Computed values

hexagonal close-packed Lu was studied in rVV10, where its cell length a equals 3.491 Å and its lattice parameter c equals 5.441 Å. Measurements on it find a = 3.51, c = 5.55 Å (hcp, 298 K). Within revPBE+D3, SmAlO$_{3}$ perovskite is found to have a cell length a of 5.306 Å, a b-axis lattice constant of 7.486 Å and a lattice parameter c of 5.290 Å. In experiments on it, a = 5.29, b = 7.474, c = 5.291 Å (diffraction, on the paper's own axes). Within optB88-vdW, Ba1 O8 Se1 V2 [Pnma] is found to have a cell length a of 13.919 Å, a b-axis lattice constant of 5.412 Å and a lattice parameter c of 9.004 Å. As measured, it has a = 13.929, b = 5.379, c = 8.985 Å (296 K, diffraction, on the paper's own axes). L12 CrPt$_{3}$ [Pm-3m] was studied in vdW-DF3-opt2, where its cell length a equals 3.889 Å. Measurements on CrPt3 (Pm-3m) find a = 3.874 Å (quoted Cr-Cr distance along the cube edge). Ca4PrO(BO3)3 [Cm] was studied in r²SCANh, where its cell length a equals 8.127 Å, its b-axis lattice constant equals 15.980 Å, its lattice parameter c equals 3.613 Å and its crystallographic angle β equals 101.44 degrees. In experiments on it, a = 8.135, b = 16.067, c = 3.602 Å (295 K, powder XRD, on the paper's own axes). Within revPBE, olivine LiMgPO$_{4}$ is found to have a cell length a of 10.365 Å, a b-axis lattice constant of 6.039 Å and a lattice parameter c of 4.784 Å. As measured, it has a = 10.147, b = 5.909, c = 4.692 Å (diffraction, on the paper's own axes). HoRh [Pm-3m] was studied in HSEsol, where its cell length a equals 3.347 Å. In the lab, it shows a = 3.388 Å (diffraction). Within OFR2, Ni3P [I-4] is found to have a cell length a of 8.861 Å and a lattice parameter c of 4.326 Å. In the lab, it shows a = 8.954, c = 4.386 Å (tI32). Ba1 Mn2 Sb2 [I4/mmm] was studied in r2SCAN, where its cell length a equals 4.424 Å and its lattice parameter c equals 14.398 Å. Experimentally, it has a = 4.418, c = 14.4 Å (powder, Guinier X-ray diffraction). Ti$_{2}$AlC MAX phase was studied in PBE0, where its cell length a equals 3.042 Å and its lattice parameter c equals 13.664 Å. In experiments on Ti2AlC (P63/mmc), a = 3.04, c = 13.6 Å (powder, XRD). AuI [P42/ncm] was studied in r²SCAN+rVV10, where its cell length a equals 4.249 Å and its lattice parameter c equals 14.137 Å. As measured, it has a = 4.35, c = 13.73 Å (tetragonal, powder). monoclinic CdSiO$_{3}$ was studied in revTPSS, where its cell length a equals 7.026 Å, its b-axis lattice constant equals 7.311 Å, its lattice parameter c equals 15.123 Å and its crystallographic angle β equals 95.10 degrees. In experiments on CdSiO3 (P21/c), a = 6.946, b = 7.256, c = 15.07 Å (on the paper's own axes). Within vdW-DF-cx, rhombohedral B4C [R-3m] is found to have a cell length a of 5.642 Å and a lattice parameter c of 12.115 Å. Experiment gives it a = 5.598, c = 12.12 Å (boron carbide type). Within rVV10, K2O2 [Cmce] is found to have a cell length a of 6.744 Å, a b-axis lattice constant of 6.970 Å and a lattice parameter c of 6.452 Å. In the lab, it shows a = 6.736, b = 7.001, c = 6.479 Å (diffraction, on the paper's own axes). Within revTPSS, hexagonal close-packed Re is found to have a cell length a of 2.747 Å and a lattice parameter c of 4.438 Å. In experiments on it, a = 2.76, c = 4.458 Å (293 K). Within rVV10, L12 TmIn$_{3}$ is found to have a cell length a of 4.652 Å. As measured, it has a = 4.561 Å (ordered Cu3Au type). Within PBEsol, zinc blende GaN is found to have a cell length a of 4.498 Å. As measured, it has a = 4.5 Å (zincblende, 298 K). Bi1 O12 P3 Pb3 [Cc] was studied in HSE06+D3, where its cell length a equals 10.345 Å, its b-axis lattice constant equals 14.601 Å, its lattice parameter c equals 8.945 Å and its crystallographic angle β equals 125.25 degrees. B5 Cd1 K3 O10 [P2$_{1}$/c] was studied in r²SCAN0, where its cell length a equals 7.538 Å, its b-axis lattice constant equals 18.771 Å, its lattice parameter c equals 8.327 Å and its crystallographic angle β equals 120.75 degrees. Within r²SCAN+D3, B2 RhAl [Pm-3m] is found to have a cell length a of 2.963 Å. Experimentally, RhAl (Pm-3m) has a = 2.99 Å (CsCl type). O3 Se1 Zn1 [Pbca] was studied in HSE06, where its cell length a equals 6.273 Å, its b-axis lattice constant equals 11.932 Å and its lattice parameter c equals 7.443 Å. Experimentally, it has a = 6.225, b = 11.976, c = 7.188 Å (diffraction, on the paper's own axes). ferroelectric LiNbO$_{3}$ [R3c] was studied in BEEF-vdW, where its cell length a equals 5.188 Å and its lattice parameter c equals 14.100 Å. Experiment gives it a = 5.138, c = 13.848 Å (diffraction). antifluorite Na$_{2}$Te was studied in PBE, where its cell length a equals 7.338 Å. Measurements on Na2Te (Fm-3m) find a = 7.329 Å (antifluorite). orthorhombic LaScO$_{3}$ [Pnma] was studied in revPBE, where its cell length a equals 5.873 Å, its b-axis lattice constant equals 8.203 Å and its lattice parameter c equals 5.728 Å. Experiment gives LaScO3 (Pnma) a = 5.791, b = 8.095, c = 5.68 Å (diffraction, on the paper's own axes).